Computed values

tetragonal Ga2Te3 (space group I41md) by r2SCAN+rVV10 => conduction-band density-of-states effective mass 0.97 mₑ, Nc at 300 K 2.4e+19 cm^-3, energy separation to the next conduction band 0.85 eV, mh* 0.62 mₑ, hole density-of-states effective mass 1.2 mₑ, effective valence band density of states (300 K) 3.2e+19 cm^-3 [expt.: Ga2Te3 (α, cubic, F-43m): hole mass 0.23 m_e]
cubic CaMgGa2 (space group Fm-3m) by r2SCAN meta-GGA => mean atomic volume 21.1 Å^3/atom
rhombohedral Hf6SnC (space group R-3) by r2SCAN meta-GGA => average Bader charge of Hf 0.65 e, average Bader charge of Sn -1.48 e, average Bader charge of C -2.43 e
tetragonal TiNb4Mn5 (space group P4/mmm) by r2SCAN meta-GGA => average volume of titanium atoms by Bader partitioning 10.1 Å³, average volume of niobium atoms by Bader partitioning 14.2 Å³, average volume of manganese atoms by Bader partitioning 14.6 Å³
tetragonal LaAgAuSi2 (space group I-4m2) by r2SCAN meta-GGA => compression modulus 108 GPa
orthorhombic Cs2CuMnS4 (space group Fddd) by r2SCAN+rVV10 shifted to the HSE06 gap => long-wavelength limit of the optical refractive index n∞ 2.71, electronic dielectric constant 7.34, refractive index at 589 nm 2.17, long-wavelength Δn 0.865, Δn(589 nm) 0.546, threshold energy for direct absorption of 1 per micrometer 1.01 eV
Sr2CuFeO3S (space group P4/nmm) by r2SCAN shifted to the HSE06 gap => long-wavelength limit of the optical refractive index n∞ 2.23, electronic dielectric constant 4.98, refractive index at 589 nm 2.34, long-wavelength Δn 0.088, Δn(589 nm) 0.119, threshold energy for direct absorption of 1 per micrometer 3.09 eV
triclinic Li4WO5 (space group P-1) by HSE06 hybrid DFT => calculated smallest direct gap 5.10 eV, calculated band gap with SOC 5.02 eV, calculated minimum direct band gap with spin-orbit coupling 5.05 eV [expt.: band gap 4.12 eV (powder, UV-Vis diffuse reflectance), optical gap 4.12 eV (powder, absorption onset in UV-Vis diffuse reflectance)]
Ca3Ga2N4 (space group C2/m) by HSE06 hybrid DFT => calculated smallest direct gap 2.12 eV, calculated band gap with SOC 2.12 eV
tetragonal CoPdPt4 (space group P4/mmm) by r2SCAN meta-GGA => μ_0M_s 0.49 T, spin polarization at the Fermi level -38 %
monoclinic ScMn7Fe5 (space group Cm) by r2SCAN meta-GGA => mean atomic volume 13.8 Å^3/atom
orthorhombic TiV2Al3 (space group Cmmm) by r2SCAN meta-GGA => plasma energy 3.12 eV, Fermi-surface rms average of vF 3.38 ×10⁵ m/s, ρλ 18.6 ×10⁻¹⁶ Ω m², lowest plasma frequency ωp 2.13 eV, maximum Drude plasma frequency 3.93 eV, ρλ product along the best axis 12.7 ×10⁻¹⁶ Ω m²
tetragonal Ba4AlBi4 (space group P42/nmc) by r2SCAN+rVV10 => plasma energy 1.73 eV, Fermi-surface rms average of vF 2.84 ×10⁵ m/s, ρλ 48.1 ×10⁻¹⁶ Ω m², lowest plasma frequency ωp 1.66 eV, maximum Drude plasma frequency 1.77 eV, ρλ product along the best axis 46.2 ×10⁻¹⁶ Ω m²
hexagonal MgRu6P4 (space group P-6m2) by r2SCAN meta-GGA => shortest Ru–P bond length 2.30 Å, shortest Mg–P bond length 2.85 Å
triclinic C11H15Cl2NO6 (space group P-1) by r2SCAN+rVV10 shifted to the HSE06 gap => long-wavelength limit of the optical refractive index n∞ 1.78, electronic dielectric constant 3.19, refractive index at 589 nm 1.91, long-wavelength Δn 0.395, Δn(589 nm) 0.496, threshold energy for direct absorption of 1 per micrometer 2.38 eV
monoclinic Y3ScRh (space group C2/m) by r2SCAN meta-GGA => average Bader charge of Y 0.81 e, average Bader charge of Sc 0.65 e, average Bader charge of Rh -3.09 e